First-principles data

MACE-MPA-0 (machine-learned potential) run on InScZnO4 [R3m, #160], external pressure of 12 GPa finished: atomic volume = 12 A^3/atom
r2SCAN meta-GGA run on K2AuSbCl6 [Fm-3m, #225] finished: atomic volume = 30 A^3/atom
PET-OMAD-S (machine-learned potential) run on ZrTaCN [P3m1] finished: atomic volume = 11 A^3/atom
PET-OMat-S (machine-learned potential) run on Ta4WC5 [R-3m] finished: atomic volume = 11 A^3/atom
MACE-MPA-0 (machine-learned potential) run on HoFe2Sn2 [I4/mmm, #139] finished: atomic volume = 20 A^3/atom
r2SCAN meta-GGA run on CsCd4As3 [P4/mmm] finished: atomic volume = 28 A^3/atom; vs lab value: volume = 27.29 Å³/atom (200 K, diffraction)
PBE+D3(BJ) run on diniobium pentoxide (Nb2O5) [P2_1/m, #11], -2.4% [100] uniaxial strain finished: atomic volume = 13 A^3/atom; vs lab value: unstrained Nb2O5 (C2/c): volume = 11.91 Å³/atom (diffraction)
GFN1-xTB (tight binding) run on lead monotelluride (PbTe) [P6_3/mmc, #194], (0001) in-plane biaxial strain of -1.5% finished: atomic volume = 30 A^3/atom; vs lab value: unstrained PbTe (Fm-3m): volume = 33.60 Å³/atom (diffraction)
DFT (PBE) run on ZrSi5C6 [P3m1, #156] finished: atomic volume = 11 A^3/atom
PET-OMat-S+D3(BJ) (machine-learned potential) run on ordered Mg0.25Cd0.5Zn0.25Te [P3m1, #156] finished: atomic volume = 33 A^3/atom
r2SCAN meta-GGA run on ordered Sn0.25Si0.75O2 [C2/m, #12] finished: atomic volume = 9 A^3/atom
DFT-LDA run on ordered W0.5Mo0.5 [Cmme, #67], (001) in-plane biaxial strain of -0.8% finished: atomic volume = 15 A^3/atom